Simulation summary

Crystal & Symmetry & System & experimental value & Theory & Remark & Result \\
\hline
trigonal CsHgTlCl6 & P312, No. 149 & - & - & HSE & - & theoretical direct gap Eg,dir 3.423 eV \\
triclinic C10H14MgN4O8 & P-1, No. 2 & ε_biax = +0.75% in the (001) plane & - & HSE06+D3 & - & theoretical direct gap Eg,dir 4.833 eV \\
triclinic TeSe & P1, No. 1 & -1% [100] uniaxial strain & unstrained Se0.5Te0.5 (alloy, P3121): optical gap 0.75 eV (approximate, nominal composition, optical absorption) & r²SCAN+D3(BJ) & - & theoretical direct gap Eg,dir 0.693 eV \\
Pb5SnS5Te & P3m1 & -1.5% biaxial strain in the (0001) plane & - & OFR2 & doubtful: the gap is so narrow that the bands may be crossed or inverted & theoretical direct gap Eg,dir 0.723 eV \\
Rb3AlF6 & I4/mmm & on the lattice of Cs3AlF6 & - & evGW0@PBEsol & - & theoretical direct gap Eg,dir 9.246 eV \\
trigonal Sn2TiS2Se4 & P-3m1, No. 164 & - & - & rev-vdW-DF2 & doubtful: the gap is so narrow that the bands may be crossed or inverted & theoretical direct gap Eg,dir 0.166 eV \\
tetragonal YNbO4 & I4_1/a, No. 88 & at 4 gigapascals & YNbO4 (C2/c): optical gap 4.4 eV (at an unstated temperature, from Tauc plots of transmittance, on a single crystal) & mTASK & - & theoretical direct gap Eg,dir 5.301 eV \\
Sr2NH & Fd-3m & on the lattice of Sr2NF & - & HSE & - & theoretical direct gap Eg,dir 2.560 eV; hole eff. mass (directional harmonic avg.) 4.122 m_0 \\
monoclinic C4H9Cl2F3O3PSSb & P2_1/c, No. 14 & - & - & optB88-vdW & - & theoretical direct gap Eg,dir 4.127 eV \\
monoclinic Na2AuBi3ZrS8 & C2/m, No. 12 & - & - & GGA-PBEsol & doubtful: the gap is so narrow that the bands may be crossed or inverted & theoretical direct gap Eg,dir 0.905 eV \\
InSe & I4/mmm & -1% biaxial strain in the (110) plane & unstrained InSe (rhombohedral, R3m): smallest direct gap 1.35 eV & HSE & doubtful & theoretical direct gap Eg,dir 1.591 eV \\
orthorhombic SrSn2Se3 & Immm, No. 71 & +2.4% axial strain along [010] at fixed cross-section & - & HSE & - & theoretical direct gap Eg,dir 1.227 eV; total energy per atom referenced to zero strain 5.242 meV per atom; uniaxial stress σ (positive in tension) 2.510 GPa \\